Calculated properties

When PrCrSe3 (space group Pm-3m) is calculated with PBEsol, the volume is 22.1 Å³/atom.
When aluminum niobate (space group P-4m2) is calculated with SevenNet-0 (machine-learned potential), the lowest optical phonon at the zone centre (negative if imaginary) is -91.42 cm⁻¹.
When Bi4CoAl7O18 (space group P2) is calculated with PBE+U, the largest spin moment on one atom is 0.000 μB.
We ran r2SCAN on SnSiGe2 (space group R3m) (remark: doubtful: it includes the strain energy of another functional's geometry) and found that its energy of formation is 0.09 eV/atom.
We ran PBEsol on Al3PSb2 (space group P3m1) and found that its volume is 26.2 Å³/atom.
We ran MACE-MPA-0 (machine-learned potential) on HZO (space group R-3m) and found that its volume is 11.2 Å³/atom.
We ran SevenNet-0 (machine-learned potential) on Co3Ni4Cu (space group P2/m) and found that its energy of formation is 0.05 eV/atom.
We ran PBEsol on BiVO3 (space group P4mm) and found that its net moment is 0.37 μB/atom.
When GeSiO4 (space group P-421m) is calculated with PBEsol, the volume is 8.7 Å³/atom.
We ran SevenNet-l3i5+D3(BJ) (machine-learned potential) on Pb2TiSnO6 (space group P4/mmm) and found that its bulk modulus is 160 GPa.
When Cr2PBi (space group P-6m2) is calculated with LDA, the density of states within about 0.2 eV of the Fermi level is 0.514 states/eV per atom, the mean Fermi velocity is 3.737 10⁵ m/s, the spin polarisation near the Fermi level is 1.22 % and the largest spin moment on one atom is 3.181 μB.
When SiSSe (space group P3m1) is calculated with optB88-vdW, the bulk modulus is 43 GPa.
We ran rSCAN on ReMoWSe9 (space group P3m1) and found that its energy of formation is 0.19 eV/atom.
We ran PBE on NbWTi2O8 (space group Pm) (+3.6% biaxial strain in the (100) plane, other dimensions held) and found that its density of states within about 0.4 eV of the Fermi level is 0.500 states/eV per atom.
We ran PBE on Ni2CuSn (space group P3m1) (-1.5% biaxial strain in the (0001) plane) and found that its density of states within about 0.4 eV of the Fermi level is 0.580 states/eV per atom, its energy relative to the unstrained cell is 5.666 meV/atom and its mean in-plane stress, positive in tension is -4.599 GPa.
We ran PBE on LaRu2As2 (space group I4/mmm) and found that its volume is 19.2 Å³/atom.
When a sheet of WMoS3Se (-1.6% uniaxial strain in its plane, at right angles to a shortest lattice vector) is calculated with Stillinger-Weber (force field), the energy relative to the unstrained cell is 2.553 meV/atom and the uniaxial stress, positive in tension is -1.772 N/m.
We ran LDA on NiGa2Te4 (space group P-42m) and found that its density of states within about 0.4 eV of the Fermi level is 0.696 states/eV per atom.
When Sn5Si7 (space group Cm) is calculated with PBEsol, the volume is 25.5 Å³/atom.
We ran AM05 on Li2TaNbO6 (space group R3) (+1.6% biaxial strain in the (0001) plane) and found that its mean electron mass is 1.21 m_e.
We ran MACE-MPA-0 (machine-learned potential) on Fe3Pt2Ni3 (space group P4mm) and found that its volume is 12.7 Å³/atom.
Experimentally, CuZn (Pm-3m) has a volume of 12.77 Å³/atom (diffraction). We ran PET-OMat-S (machine-learned potential) on beta-brass (CuZn) (space group Pm-3m) and found that its volume is 13.0 Å³/atom.
When Co3Ag2Cu (space group P3m1) (-1.6% biaxial strain in the (0001) plane) is calculated with PBE, the density of states within about 0.4 eV of the Fermi level is 0.782 states/eV per atom, the spin polarisation near the Fermi level is -58.35 %, the largest spin moment on one atom is 1.729 μB, the energy relative to the unstrained cell is 6.685 meV/atom and the mean in-plane stress, positive in tension is -5.277 GPa.
We ran PBE on BaSrRu2O6 (space group P4/mmm) (+2% uniaxial strain along [110]) and found that its density of states within about 0.2 eV of the Fermi level is 0.467 states/eV per atom, its spin polarisation near the Fermi level is -3.87 %, its largest spin moment on one atom is 1.014 μB, its energy relative to the unstrained cell is 3.274 meV/atom and its uniaxial stress, positive in tension is 4.111 GPa.